According to G0W0 from r²SCAN, LiBeSb (F-43m) (start: r²SCAN) has a minimum direct gap from r²SCAN-based G₀W₀ of 2.77 eV and a r2SCAN-based G0W0 direct–fundamental gap difference of 1.04 eV. At the G0W0 from r²SCAN level, MgWN2 (P-6m2) (start: r²SCAN) shows a minimum direct gap from r²SCAN-based G₀W₀ of 2.15 eV and a r2SCAN-based G0W0 direct–fundamental gap difference of 0.83 eV. At the G0W0 from r²SCAN level, B3AsP2 (Cmc21) (start: r²SCAN) shows a minimum direct gap from r²SCAN-based G₀W₀ of 1.86 eV and a r2SCAN-based G0W0 direct–fundamental gap difference of 0.00 eV. According to G0W0 from r²SCAN, LiAlSi2As4 (I-4) (start: r²SCAN) has a minimum direct gap from r²SCAN-based G₀W₀ of 2.04 eV and a r2SCAN-based G0W0 direct–fundamental gap difference of 0.00 eV. At the G0W0 from r²SCAN level, Te2SO7 (Pmn21) (start: r²SCAN) shows a minimum direct gap from r²SCAN-based G₀W₀ of 5.86 eV and a r2SCAN-based G0W0 direct–fundamental gap difference of 0.08 eV. At the G0W0 from r²SCAN level, NaLi3Cd2In4S10 (P21) (start: r²SCAN) shows a minimum direct gap from r²SCAN-based G₀W₀ of 3.52 eV and a r2SCAN-based G0W0 direct–fundamental gap difference of 0.00 eV. According to G0W0 from r²SCAN, Rb2CaCdF6 (Pmc21) (start: r²SCAN) has a minimum direct gap from r²SCAN-based G₀W₀ of 8.30 eV and a r2SCAN-based G0W0 direct–fundamental gap difference of 0.30 eV. According to G0W0 from r²SCAN, ordered Mg0.5Zn0.5O (P4/mmm) (start: r²SCAN) has a minimum direct gap from r²SCAN-based G₀W₀ of 5.49 eV and a r2SCAN-based G0W0 direct–fundamental gap difference of 1.30 eV. Measurements on Mg0.5Zn0.5O (alloy, P63mc) find a band gap of 4.5 eV (film). According to G0W0 from r²SCAN, V2MoO8 (Cmm2) (start: r²SCAN) has a minimum direct gap from r²SCAN-based G₀W₀ of 2.63 eV and a r2SCAN-based G0W0 direct–fundamental gap difference of 0.44 eV. According to G0W0 from r²SCAN, NiAs-type MgTe (P63/mmc) (start: r²SCAN) has a minimum direct gap from r²SCAN-based G₀W₀ of 3.39 eV and a r2SCAN-based G0W0 direct–fundamental gap difference of 1.31 eV. In the lab, MgTe (F-43m) shows a band gap of 3.5 eV (quoted in the Experimental column of Table 1). At the G0W0 from r²SCAN level, βII-Li3VO4 shows a minimum direct gap from r²SCAN-based G₀W₀ of 7.06 eV and a r2SCAN-based G0W0 direct–fundamental gap difference of 0.06 eV. In the lab, it shows an optical gap of 3.87 eV (single crystal, UV-visible transmission edge). According to G0W0 from r²SCAN, Rb3Mg3CH3Br8 (Ama2) (start: r²SCAN) has a minimum direct gap from r²SCAN-based G₀W₀ of 6.33 eV and a r2SCAN-based G0W0 direct–fundamental gap difference of 0.00 eV. At the G0W0 from r²SCAN level, Y2VO4(AsO4) (I-4m2) shows a minimum direct gap from r²SCAN-based G₀W₀ of 6.01 eV and a r2SCAN-based G0W0 direct–fundamental gap difference of 0.00 eV. At the G0W0 from r²SCAN level, ilmenite NaSbO3 (start: r²SCAN) shows a minimum direct gap from r²SCAN-based G₀W₀ of 5.46 eV and a r2SCAN-based G0W0 direct–fundamental gap difference of 0.17 eV. Measurements on it find a band gap of 3.6 eV (ilmenite). According to G0W0 from r²SCAN, Li6Be2O5 (P-1) has a minimum direct gap from r²SCAN-based G₀W₀ of 8.56 eV and a r2SCAN-based G0W0 direct–fundamental gap difference of 0.09 eV. According to G0W0 from r²SCAN, scheelite-type HfSiO4 (I41/a) (start: r²SCAN) has a minimum direct gap from r²SCAN-based G₀W₀ of 7.71 eV and a r2SCAN-based G0W0 direct–fundamental gap difference of 0.16 eV.